According to RPBE, trigonal Pt₂Er₃ in P-3m1 (compare: mixture) (remark: 4f levels left out) has a RPBE equilibrium volume of 24.82 Å³ per atom and a ΔEf (RPBE) of -1.070 eV/atom.
At the RPBE level, YNbSi in P4/nmm (compare: mixture) shows a RPBE equilibrium volume of 21.28 Å³ per atom, a ΔEf (RPBE) of -0.644 eV/atom and a maximum atomic moment m_max at the RPBE level of 0.21 μ_B.
At the RPBE level, monoclinic Ni₄Pr₃Sr in P2₁/m (compare: mixture) (remark: 4f levels left out) shows a RPBE equilibrium volume of 24.65 Å³ per atom and a ΔEf (RPBE) of -0.216 eV/atom.
According to RPBE, TaWSi4 in P6222 (compare: mixture) has a RPBE equilibrium volume of 14.31 Å³ per atom and a ΔEf (RPBE) of -0.340 eV/atom.
According to RPBE, spinel Rh₂MgO₄ (compare: mixture) has a RPBE equilibrium volume of 11.75 Å³ per atom and a ΔEf (RPBE) of -1.114 eV/atom. Measurements on it find a volume of 11.08 Å³/atom (diffraction).
At the RPBE level, orthorhombic GaTi₂Zr in Cmcm (compare: mixture) shows a RPBE equilibrium volume of 19.00 Å³ per atom, a ΔEf (RPBE) of -0.315 eV/atom and a maximum atomic moment m_max at the RPBE level of 0.00 μ_B.
According to RPBE, tetragonal AlGaPt₅Zr in I4mm (compare: mixture) has a RPBE equilibrium volume of 15.97 Å³ per atom and a ΔEf (RPBE) of -0.896 eV/atom.
According to RPBE, cubic SnZrNi₂ in Fm-3m (compare: mixture) has a RPBE equilibrium volume of 16.12 Å³ per atom and a ΔEf (RPBE) of -0.474 eV/atom. When SnZrNi2 (Fm-3m) is measured, the volume is 15.45 Å³/atom (diffraction).